DFT results

crystal & symmetry & system & theory & remark & V/N [Å³/atom] & lab value \\
\hline
B1 LiCl & - & -2% biaxial strain in the (001) plane & r2SCAN+D3(BJ) & - & 15.5 & unstrained LiCl (Fm-3m): volume = 17.00 Å³/atom (diffraction) \\
In3SbAs2 & P3m1 & - & SevenNet-l3i5 (machine-learned potential) & - & 32.0 & - \\
BeHfSi & P63/mmc & - & GGA-PBE & - & 14.2 & - \\
Au2PdPbO4 & I-4m2 & - & GGA-PBEsol & - & 13.9 & - \\
NbZr3O8 & Pmm2 & - & DFT-LDA & - & 10.6 & - \\
Ag2NiGeO4 & Pmm2 & +1% biaxial strain in the (001) plane & PET-OMat-S (machine-learned potential) & doubtful: it relaxed to a cell whose proportions differ from the given one's by over 8% & 12.0 & - \\
hexagonal GaTe & P63/mmc & - & PBE+D4 & - & 29.5 & GaTe (C2/m): volume = 29.94 Å³/atom (diffraction) \\
La2MoO6 & R-3 & - & GGA-PBE & - & 20.4 & La2MoO6 (I-42m): volume = 14.85 Å³/atom (diffraction) \\
Li2TaNbP2Cl2 & P-6m2 & - & GGA-PBEsol & - & 17.1 & - \\
Co9PtNi2 & P4/mmm & - & GGA-PBEsol & - & 10.8 & - \\
Ti3Al5 & Pmmm & - & GGA-PBE & - & 16.0 & - \\
HgNiO2 & R-3m & - & GGA-PBEsol & - & 12.3 & - \\